When the Al$_\text{Sn}$ defect in ordered Sn$_{0.25}$Ge$_{0.375}$Si$_{0.375}$ (No. 38) (1 in 8) is calculated with r2SCAN+rVV10+SOC, the substitution energy is 0.13 eV.
We ran rMS-RPBEl on the Mn$_\text{In}$ defect in wolframite-type InVO$_4$ (No. 13) (1 in 4) and found that its total magnetization of the cell is 4 μB and its largest on-site spin moment is 3.628 μB.
We ran MVS on Pb$_7$Se$_6$Te (100) (No. 12) (13.6 Å film) and found that its theoretical direct gap E$_g$,dir is 1.377 eV.
We ran DFT (LDA) on LiSeAsS (010) (No. 8) (13.2 Å film) (remark: doubtful: it includes the strain energy of another functional's geometry) and found that its surface energy is 0.31 J/m2.
When ordered Sr$_{0.5}$Ca$_{0.5}$CrO$_4$ (100) (No. 119) (7.4 Å film) is calculated with DFT (PBEsol), the electron affinity χ is 4.72 eV.
When Sr$_2$PdNiAs$_4$ (No. 38) is calculated with SevenNet-l3i5 (machine-learned potential), the minimum optical phonon frequency ω$_{min}$ at the Γ point (imaginary modes negative) is 59.50 cm^-1.
When NpIr$_2$ (No. 227) is calculated with hybrid DFT (HSE06), the N(E) within ~0.4 eV of E$_F$ is 0.663 states/eV per atom, the spin polarization near the Fermi level is 39.59 % and the largest on-site spin moment is 3.693 μB. Experimentally, it has an ordered moment of 0.6 μB (polycrystal, for Np, 237Np Mössbauer hyperfine field).
We ran PET-MAD-S 1.6 (machine-learned potential) on Sr$_2$PdIn$_2$ (No. 12) (remark: without LO-TO splitting) and found that its highest phonon wavenumber at q = 0 (without LO–TO splitting) is 145 cm^-1.